Calculated properties

[LDA] Sn2GeSi (Pmm2), (001) biaxial strain, ε = -2%: energy relative to the unstrained cell = 6.769 meV/atom, mean in-plane stress, positive in tension = -2.041 GPa
[GFN1-xTB (tight binding)] GaB7N4P4 (Pmm2), at 1 GPa: volume = 12.3 Å³/atom
[PBEsol] Heusler AuCuZn2 (remark: without LO-TO splitting): top optical phonon = 172 cm-1
[GW (G0W0@PBE)] Ge6SeTe5 (Cm): calculated smallest direct gap = 0.845 eV
[r2SCAN] Cd2SeTe (P-4m2): calculated band gap = 1.01 eV
[r2SCAN] AgTlSe2 (P3m1): density of states within about 0.2 eV of the Fermi level = 0.238 states/eV per atom, mean Fermi velocity = 2.700 10⁵ m/s
[MACE-MPA-0 (machine-learned potential)] In2PAs (P3m1): volume = 28.1 Å³/atom
[PBE] ScInN2 (R-3m): mean electron mass = 0.71 m_e
[GFN1-xTB (tight binding)] Ga2AlP3 (I-4m2), -1.6% biaxial strain in the (001) plane (remark: without LO-TO splitting): top optical phonon = 397 cm-1
[HSE06] HgMnTe2 (Cm), in the unit cell of CdMnTe2: largest spin moment on one atom = 4.417 μB
[PBEsol+D3(BJ)] GaAl4Sb5 (Imm2), +2% uniaxial strain along [010], other dimensions held: calculated band gap = 0.91 eV; vs lab value: Al0.8Ga0.2Sb (alloy, F-43m): band gap 1.49 eV (300 K, cast ingot, p-type 8.6e17 to 2.8e18 cm-3, optical)
[PBEsol] Ge2Si (C2/m), (001) biaxial strain, ε = +0.5%: energy relative to the unstrained cell = 0.528 meV/atom, mean in-plane stress, positive in tension = 0.785 GPa
[PBE0@PBE] Ga8Te3Se3S2 (Pm): calculated smallest direct gap = 2.038 eV
[LDA] YSeH (P-6m2), +1.2% uniaxial strain along [11-20] (remark: without LO-TO splitting): top optical phonon = 1135 cm-1
[SevenNet-l3i5 (machine-learned potential)] InGaAl2N4 (Cm), +2.4% [010] uniaxial strain: energy relative to the unstrained cell = 4.920 meV/atom, uniaxial stress, positive in tension = 5.373 GPa
[PBEsol] Sc2Sb2SeS2Te3, nanosheet: ionization energy = 5.42 eV
[PBE] MgS (F-43m): static permittivity = 6.7; vs lab value: MgS (rock salt, Fm-3m): static permittivity 11
[r2SCAN] CrTiMoN3 (P3m1): calculated band gap = 0.00 eV
[r²SCAN+rVV10] cubic perovskite lead(II) zirconate: volume = 14.3 Å³/atom; vs lab value: PbZrO3 (Pbam): volume 14.25 Å³/atom (300 K, diffraction)
[MS2] SnZrSe2Te2, nanosheet, ε_biax = -1.2% in plane: work function = 5.51 eV
[PBE+D3] AlBNAs (P-6m2): mean electron mass = 0.24 m_e
[MACE-MPA-0 (machine-learned potential)] Al5InGa2Sb2As6 (Pm), -2% [010] uniaxial strain: volume = 25.4 Å³/atom
[r²SCAN+rVV10] Ir3Co7 (P3m1), at 10 GPa: calculated band gap = 0.00 eV
[PBEsol] RuAl2 (I4/mmm), +0.5% biaxial strain in the (001) plane: lattice constant a = 3.143 Å, lattice constant c = 8.395 Å, density = 6.210 g/cm³, mean distance to the nearest neighbour = 2.595 Å, shortest distance from Ru to its first shell of neighbours = 2.595 Å, longest distance from Ru to its first shell of neighbours = 3.143 Å; vs lab value: unstrained RuAl2 (Fddd): density 6.206 g/cm³ (X-ray)
[vdW-DF2] CoCu3 (R-3m): volume = 12.7 Å³/atom
[WC] InB5As2Sb4 (P3m1): calculated band gap = 0.00 eV
[revPBE+D3(BJ)] indium(II) telluride (InTe), nanosheet: mean in-plane Young's modulus of the sheet = 17.40 N/m
[PBEsol] FeZnTe2 (P-4m2): largest spin moment on one atom = 2.807 μB
[PBE] Ni2Au2CdGe (P-6m2): energy of formation = 0.02 eV/atom
[r2SCAN] RuIr3O8 (R-3): volume = 9.7 Å³/atom
[PBEsol] Co2HfPt2 (I4/mmm): volume = 15.1 Å³/atom
[LDA] InGa3Se3S (P3m1): mean electron mass = 0.10 m_e